{"formula": "Al2GaP2As", "sg": "P3m1", "case": "(11-20) facet, t_film = 7.8 Å", "xc": "HSE06@PBE", "ionization potential [eV]": 5.93}
{"formula": "BiSb3Te6", "case": "2D slab", "xc": "LAK", "ionization potential [eV]": 4.97}
{"formula": "rutile (titania)", "case": "(100) facet, t_film = 9.2 Å", "xc": "HSEsol", "ionization potential [eV]": 8.82, "experiment": "TiO2 (P42/mnm): ionisation energy 8.2 eV ((110) face)"}
{"formula": "GaSb (gallium antimonide)", "case": "(110) facet, t_film = 17.6 Å", "xc": "HSE03", "ionization potential [eV]": 4.74, "experiment": "ionisation energy 4.76 eV (single crystal, (110) face, photoelectric threshold)"}
{"formula": "W2MoS5Se", "case": "bromine substituting for sulfur (site 4 of 5) in a sheet, 1 of 15 replaced", "xc": "WC", "remark": "doubtful", "ionization potential [eV]": 4.58}
{"formula": "LaYO3 (lanthanum yttrium oxide)", "sg": "P-3m1", "case": "(11-20) facet, t_film = 5.7 Å", "xc": "DFT (PBEsol)", "ionization potential [eV]": 3.87}
{"formula": "Na2PS3", "sg": "C2/m", "case": "(110) facet, t_film = 11.1 Å", "xc": "DFT (LDA)", "ionization potential [eV]": 4.82}
{"formula": "ordered Si0.5Ge0.5", "sg": "C2/m", "case": "(001) facet, slab thickness 10.2 Å, H-passivated", "xc": "PBE0@PBE", "ionization potential [eV]": 5.54}